{"compound": "YAgGe", "space_group": "P63mc, hexagonal", "method": "BEEF-vdW", "volume [Å³ per atom]": 21.6}
{"compound": "Li3PTe4", "space_group": "I-43m, cubic", "method": "SevenNet-l3i5 (machine-learned potential)", "volume [Å³ per atom]": 25.3}
{"compound": "Sn2GeSi", "space_group": "Pmm2", "method": "r2SCAN+D3(BJ)", "volume [Å³ per atom]": 27.5}
{"compound": "Ti2Ru6B", "space_group": "Fm-3m, cubic", "method": "HSE12", "volume [Å³ per atom]": 13.1}
{"compound": "BaNiPF", "space_group": "P4/nmm, tetragonal", "system": "(001)-plane biaxial strain: -1.6%", "method": "BEEF-vdW", "volume [Å³ per atom]": 19.0}
{"compound": "MnGaSi", "space_group": "I4/mmm, tetragonal", "system": "(001)-plane biaxial strain: +2%", "method": "DFT (PBEsol)", "volume [Å³ per atom]": 13.5}
{"compound": "Rb3TeO3F3", "space_group": "R3, rhombohedral", "method": "MS0", "volume [Å³ per atom]": 19.4}
{"compound": "CuAlCOCl4", "space_group": "P-1, triclinic", "system": "under uniaxial strain of +0.5% in the [100] direction", "experimental value": "unstrained CuAlCOCl4 (P-1): volume = 24.41 Å³/atom (298 K, diffraction)", "method": "r2SCAN+D3(BJ)", "volume [Å³ per atom]": 23.0}
{"compound": "ScAl3N4", "space_group": "P3m1", "method": "DFT (PBEsol)", "volume [Å³ per atom]": 11.3}
{"compound": "zinc metatitanate", "space_group": "P-1, triclinic", "system": "(001)-plane biaxial strain: +2%", "method": "rigid-ion Morse (force field)", "volume [Å³ per atom]": 14.4}
{"compound": "InGa5AlSb7", "space_group": "R3m, rhombohedral", "method": "HSE06 hybrid DFT", "volume [Å³ per atom]": 29.8}
{"compound": "distrontium germanide", "space_group": "Fm-3m, cubic", "experimental value": "Sr2Ge (Pnma): volume = 33.67 Å³/atom (diffraction)", "method": "PET-OMAD-S (machine-learned potential)", "volume [Å³ per atom]": 36.0}